DFT-r2SCAN predicts that Cs2PbGeCl6 (Fm-3m) has an enthalpy of formation of -1.64 eV per atom.
DFT-PBE predicts that InGaPAs (I212121) has a calculated energy band gap of 0.24 eV.
Experiment gives In0.5Al0.5P (zincblende random alloy, F-43m) a smallest direct gap of 2.6 eV (film, low-temperature optical absorption). HSE06@PBE predicts that ordered In0.5Al0.5P (P-4m2) (biaxially strained by -0.8% in the (001) plane) has a calculated energy band gap of 2.23 eV.
PW91 gives Li2NiIn (F-43m) an enthalpy of formation of -0.18 eV per atom.
rev-vdW-DF2 gives ordered W0.5Mo0.5SeTe (P3m1) an enthalpy of formation of -0.35 eV per atom.
PBE+D3 predicts that a 2D sheet of GeSe (germanium monoselenide) (-0.5% in-plane biaxial strain) (remark: doubtful) has a conduction band minimum below the vacuum level of 2.96 eV.
PET-OMat-S (machine-learned potential) predicts that GeSi5 (P3m1) has a G_Hill of 58.27 GPa, an E_Hill of 141.5 GPa, an elastic stiffness constant C11 of 168.1 GPa, an elastic stiffness constant C12 of 44.37 GPa, an elastic stiffness constant C13 of 35.23 GPa and an elastic stiffness constant C33 of 175.9 GPa.
PBE+D3(BJ) predicts that ordered MoS1.5Se0.25Te0.25 (Pm) (strained +1.5% in shear between [010] and [001]) has a directional harmonic mean hole mass ⟨1/m_h*⟩⁻¹ of 0.882 m0, a total energy per atom referenced to zero strain of 0.275 meV atom⁻¹ and a shear stress τ of 0.325 GPa.
PBE+U gives BaScFe2O5 (P4/nmm) a maximum local spin moment of 4.140 μ_B.
DFT-PBEsol gives MgCdZn2S4 (P3m1) (+0.75% biaxial strain in the (0001) plane) a directional harmonic mean hole mass ⟨1/m_h*⟩⁻¹ of 0.505 m0, a total energy per atom referenced to zero strain of 0.826 meV atom⁻¹ and an average in-plane normal stress (+ tensile, − compressive) of 0.838 GPa.
DFT-PBEsol predicts that a 2D sheet of W3S5Te (-0.75% in-plane biaxial strain) (remark: doubtful) has a conduction band minimum below the vacuum level of 3.35 eV.
DFT (LDA) predicts that GdGaO3 (gadolinium orthogallate) (R3c) has a maximum local spin moment of 6.893 μ_B.
PBEsol+SOC gives Ni3Cu3Sn2 (Pm) an average DOS within approximately ±0.2 eV of the Fermi level of 0.494 states/eV per atom.
SevenNet-l3i5+D3(BJ) (machine-learned potential) predicts that 1T-SnSSe has a bulk modulus B of 32 GPa.
rev-vdW-DF2 gives SnSb2S2Te2 (R3m) (biaxially strained by -2.4% in the (0001) plane) a mean atomic volume of 27.4 Å³/atom.
Measurements on TiO2 (rutile, P42/mnm) find a bulk modulus of 203 GPa (powder, isothermal, K' assumed 4, cubic anvil press XRD). rigid-ion Morse (force field) predicts that TiO2 (titania) (P3_221) has a bulk modulus B of 85 GPa.
In experiments on Ca2ZnN2 (I4/mmm), the band gap is 1.6 eV (crystalline Ca2ZnN2, powder). optB88-vdW predicts that Ca2ZnN2 (I4/mmm) has a calculated energy band gap of 0.73 eV.
DFT-PBE predicts that ordered Ca0.5Sr0.5TiO3 (P4mm) (remark: doubtful) has a directional harmonic mean hole mass ⟨1/m_h*⟩⁻¹ of 1.481 m0.
RPBE gives MgAlCH (P4/mmm) an elastic stiffness constant C33 of 235.3 GPa and an elastic stiffness constant C44 of 72.75 GPa.
DFT-PBEsol gives Ag2SiO3 (silver metasilicate) (Pmmn) a bulk modulus B of 115 GPa.
WC gives Ba2RuSnO6 (P4/mmm) an average DOS within approximately ±0.2 eV of the Fermi level of 0.341 states/eV per atom, a spin polarisation of the electronic states near the Fermi level of -43.78 % and a maximum local spin moment of 1.343 μ_B.
PET-OMAD-S (machine-learned potential) gives ordered Sn0.375Si0.625 (C2/c) a G_Hill of 31.69 GPa, an E_Hill of 81.50 GPa, a Poisson's ratio (Hill) of 0.286, a theoretical Vickers hardness (H_v, empirical model) of 4.785 GPa, a speed of sound (longitudinal, polycrystalline) of 5.056 km s⁻¹ and an aggregate shear-wave velocity V_S of 2.768 km s⁻¹.
DFT-PBE gives a 2D sheet of TiTe2 (titanium(IV) telluride) (+1.2% in-plane biaxial strain) a work function Φ of 4.90 eV.
PBE+D3(BJ) gives WHfSe2Te2 (P-6m2) (in the unit cell of WMoSe2Te2) a calculated energy band gap of 0.00 eV.
DFT-PBEsol gives karrooite (magnesium dititanate) (biaxially strained by -1% in the (100) plane) a total energy per atom referenced to zero strain of 1.884 meV atom⁻¹ and an average in-plane normal stress (+ tensile, − compressive) of -2.620 GPa.
DFT-PBEsol gives TaNbN (P4/nmm) (uniaxial strain ε = +1.6% along [110]) an average DOS within approximately ±0.2 eV of the Fermi level of 0.522 states/eV per atom, a total energy per atom referenced to zero strain of 3.718 meV atom⁻¹ and a uniaxial normal stress (compression negative) of 5.897 GPa.
PET-OMat-S (machine-learned potential) gives Mo6RuNi (Pm-3) a bulk modulus B of 252 GPa.
MACE-MPA-0 (machine-learned potential) gives MnP-type FeAs (Pnma) (-1.2% biaxial strain in the (010) plane) a total energy per atom referenced to zero strain of 1.990 meV atom⁻¹ and an average in-plane normal stress (+ tensile, − compressive) of -2.051 GPa.
DFT-PBE gives ZrNbN2 (P4/mmm) (-1% uniaxial strain along [110]) a mean atomic volume of 11.4 Å³/atom.
MS2 gives ordered Ga0.4Al0.6P0.8As0.2 (Imm2) an enthalpy of formation of -0.59 eV per atom.
DFT-PBEsol gives MgInAlO4 (R3m) (+1% uniaxial strain along [1-100]) a lattice parameter a of 3.306 angstrom, a cell length c of 25.10 angstrom, a ρ of 4.860 g/cm³, a mean nearest-neighbour distance of 1.943 angstrom, a minimum first-shell coordination distance d_min of O of 1.855 angstrom and a longest O–X distance (X = first-shell neighbor) of 2.188 angstrom.
DFT-PBEsol predicts that ordered In0.5Ga0.5P (Cm) (pressure: 2 GPa) has a directional harmonic mean hole mass ⟨1/m_h*⟩⁻¹ of 0.183 m0.